Zr2Ni12Si7 (P-3, trigonal) / PBEsol / mean atomic volume: 12.1 Å^3/atom
bixbyite yttrium sesquioxide / r2SCAN / mean atomic volume: 14.9 Å^3/atom; vs observed: volume = 14.87 Å³/atom (diffraction)
SrLaGa8 (C2/m, monoclinic), +1.5% equibiaxial strain in (001) / r2SCAN / mean atomic volume: 20.9 Å^3/atom
CBrN (P4/nmm, tetragonal), at p = 1 GPa / HSE06+D3 / mean atomic volume: 21.8 Å^3/atom